First-principles data

* RP Sr5Ti4O13, (001) film at +2% biaxial strain, space group Cmc21, the ideal Ruddlesden-Popper cell's axes a ≤ b: r2SCAN+rVV10 (remark: not checked against measurements) cell parameter a 3.971 Å, unit cell parameter b 3.971 Å, lattice parameter c 35.405 Å, V/Z 279.09 Å³, average cation–anion–cation bond angle between linked octahedra 172.9 °
* sphalerite-type GaN with Zn and Hf occupying 16.7% and 16.7% of the cation sublattice, respectively, stress-free, Ga32Zn8Hf8N48 SQS supercell, one configuration: PBEsol (remark: not checked against measurements) unit-cell parameter a 4.581 Å
* wurtzite Al0.83Sc0.17N with Gd on 12.5% of the cation sites, stress-free, one quasi-random Al34Sc8Gd6N48 cell: PBEsol (remark: not checked against measurements) unit-cell parameter a 3.286 Å, lattice constant c 5.059 Å
* AuCu3-type ScGa3: r2SCAN a-axis lattice constant 4.073 Å; vs lab value: a = 4.092 Å (cubic AuCu3-type, powder X-ray diffraction)
* polar orthorhombic (Pca21) ZrO2 with Y on 6.25% of the cation sites, Ge on 3.12% of the cation sites and compensating vacancies on 1.56% of the O sites, stress-free, one quasi-random Zr29Y2GeO63 cell: r2SCAN+rVV10 (remark: not checked against measurements) unit-cell parameter a 5.269 Å, b-axis lattice parameter 5.079 Å, lattice constant c 5.107 Å
* Pca2₁ HfO2 with 6.25% Sc on cation sites, compensated by vacancies on 1.56% of O sites, (001) film, -1% biaxial strain, one Hf30Sc2O63 SQS: LDA (remark: not checked against measurements) unit-cell parameter a 5.123 Å, b-axis lattice parameter 4.927 Å, lattice constant c 5.043 Å
* Pca2₁ ZrO2 with 18.8% Yb on cation sites, compensated by vacancies on 4.69% of O sites, stress-free, Zr26Yb6O61 SQS supercell, one configuration: HSE06 (remark: not checked against measurements; the polar phase is strongly distorted) unit-cell parameter a 5.235 Å, b-axis lattice parameter 5.121 Å, lattice constant c 5.140 Å
* rock salt AlN with Sc on 50% of the cation sites, stress-free, one quasi-random Al24Sc24N48 cell: LDA unit-cell parameter a 4.248 Å
* zinc blende GaN with Ca on 16.7% of the cation sites and Ta on 8.33% of the cation sites, stress-free, one quasi-random Ga36Ca8Ta4N48 cell: r2SCAN (remark: not checked against measurements) unit-cell parameter a 4.651 Å
* wurtzite Al0.75Sc0.25N doped with 8.33% B on the cation sites, (0001) film, -1% biaxial strain, one Al32Sc12B4N48 SQS: PBEsol (remark: not checked against measurements) unit-cell parameter a 3.179 Å, lattice constant c 5.002 Å
* layered hexagonal phase of Al0.67Sc0.33N with a lutetium cation fraction of 2.08%, constrained to stay flat, stress-free, Al31Sc16LuN48 SQS supercell, one configuration: r2SCAN (remark: not checked against measurements) unit-cell parameter a 3.448 Å, lattice constant c 4.298 Å
* La,Gd-codoped polar orthorhombic (Pca2_1) Hf0.5Zr0.5O2 with La on 3.12% and Gd on 3.12% of the cation sites and compensating vacancies on 1.56% of the O sites, stress-free, Hf15Zr15LaGdO63 SQS supercell, one configuration: LDA (remark: not checked against measurements) unit-cell parameter a 5.216 Å, b-axis lattice parameter 5.015 Å, lattice constant c 5.049 Å
* zinc and tungsten co-doped AlN, hexagonal BN-like polymorph with planarity enforced, 6.25% and 2.08% of cation sites respectively, stress-free, Al44Zn3WN48 SQS supercell, one configuration: r2SCAN+rVV10 (remark: not checked against measurements) unit-cell parameter a 3.300 Å, lattice constant c 4.187 Å
* wurtzite GaN doped with 25% Sc on the cation sites, (0001) film, +1% biaxial strain, one Ga36Sc12N48 SQS: PBEsol (remark: not checked against measurements) unit-cell parameter a 3.301 Å, lattice constant c 5.149 Å
* wurtzite AlN with Zr on 6.25% of the cation sites and compensating vacancies on 2.08% of the cation sites, stress-free, one quasi-random Al44Zr3N48 cell: r2SCAN+rVV10 (remark: not checked against measurements) unit-cell parameter a 3.149 Å, lattice constant c 4.957 Å
* Pca2₁ HfO2 with 6.25% Gd on cation sites, compensated by vacancies on 1.56% of O sites, (111) film, -1% biaxial strain, one Hf30Gd2O63 SQS: PBEsol (remark: not checked against measurements) unit-cell parameter a 5.219 Å, b-axis lattice parameter 5.020 Å, lattice constant c 5.067 Å
* rutile TiO2 with 2 Sc_Ti and 1 V_O per 8-f.u. cell, (101) film strained to lattice-match RuO2, minimum-energy configuration among those sampled, P1 space group, ideal rutile coordinate system: LDA (remark: not checked against measurements) cell parameter a 4.582 Å, unit cell parameter b 4.433 Å, lattice parameter c 3.047 Å, V/Z 30.87 Å³, maximum angular distortion of the unit cell from 90° 3.2 °
* halite-type Al0.83Sc0.17N with gadolinium replacing 4.17% of the host cations, stress-free, Al38Sc8Gd2N48 SQS supercell, one configuration: LDA (remark: not checked against measurements) unit-cell parameter a 4.151 Å
* Be-doped rocksalt Al0.75Sc0.25N with 18.8% cation substitution and charge-compensating vacancies on 6.25% of the nitrogen sites, stress-free, Al27Sc12Be9N45 SQS supercell, one configuration: PBEsol (remark: not checked against measurements) unit-cell parameter a 4.168 Å
* AuCu3-type ScPd3: RPBE a-axis lattice constant 4.0452 Å; vs lab value: a = 3.958 Å (diffraction)
* rutile TiO2 with 1 La_Ti and 1 H_i per 8-f.u. cell, stress-free P1 cell, most stable atomic arrangement found, axes from the ideal rutile unit cell (a ≤ b): PBEsol (remark: not checked against measurements; the rutile cell is partly reconstructed) cell parameter a 4.938 Å, unit cell parameter b 5.009 Å, lattice parameter c 2.965 Å, V/Z 36.13 Å³, maximum angular distortion of the unit cell from 90° 9.8 °
* layered hexagonal (held flat) GaN with Zn on 25% of the cation sites and Si on 25% of the cation sites, stress-free, one quasi-random Ga24Zn12Si12N48 cell: PBEsol (remark: not checked against measurements) unit-cell parameter a 3.264 Å, lattice constant c 4.634 Å
* PdCd in P4/mmm: r2SCAN a-axis lattice constant 3.0371 Å, lattice parameter c 3.6675 Å; vs lab value: a = 3.032, c = 3.623 Å (296 K, powder XRD)
* wurtzite Al0.83Sc0.17N doped with 2.08% Gd on the cation sites, stress-free, Al39Sc8GdN48 SQS supercell, one configuration: r2SCAN+rVV10 (remark: not checked against measurements) unit-cell parameter a 3.192 Å, lattice constant c 5.027 Å